First-principles data

r²SCANh predicts that Ti15SnO32 [P-4m2] has a density of 4.07 g/cm3 and an E_hull (compound itself excluded from the hull) of 12 meV per atom.
RPBE predicts that Co2Ni3(105) surface [No. 139] has an E_ad of O using RPBE of 0.166 eV.
HSE06 gives Ca3GeBr2 [No. 12] an atomic volume of 30.1 Å³ per atom.
r²SCAN predicts that Ga2SiSe(010) surface [No. 33] has a surface energy per unit area of 0.63 J/m².
r²SCAN predicts that YO(OH) [No. 11] has a density of 4.58 g/cm3, an E_hull (compound itself excluded from the hull) of -25 meV per atom and a cohesive energy (E_coh) of 5.90 eV per atom.
HSE06 gives ordered Sr0.2Ca0.8O [No. 87] a computed energy band gap of 5.17 eV.
the study of a defect (r²SCAN, against HSE06's band edges) gives the Zr_{Na} defect in NaB3 [No. 127] a defect formation enthalpy at mid-gap E_F under the growth conditions most favourable to the defect of 4.12 eV and a ΔH_f of the defect at E_F = E_VBM + E_g/2 on its energetically preferred site, in its most favorable growth limit of 4.12 eV.
r²SCAN predicts that Co4Pt5 [No. 139] has a net magnetization of 1.05 μ_B/atom.
the study of a magnetic slab (r²SCAN) gives inverse Heusler Fe2CoSi [No. 216] a m_surf − m_bulk for the most magnetic element of 0.61 μ_B.
r²SCAN+rVV10 gives InBi2Te [No. 123] a density of 8.58 g/cm3, an E_hull (compound itself excluded from the hull) of 96 meV per atom, a cohesive energy (E_coh) of 2.69 eV per atom and a DOS(E_F) of 0.56 per eV per atom.
r²SCAN predicts that CrVO4-type FeVO4 has a bulk elastic modulus of 100 GPa. In experiments on FeVO4 (P2/c), the bulk modulus is 174 GPa (high-pressure powder XRD).
a search for surface states (r²SCAN+rVV10) predicts that CdAl4As4Se [No. 160] (remark: may differ on a face or cut of like energy) has a computed surface E_g with a semi-local functional of 1.44 eV.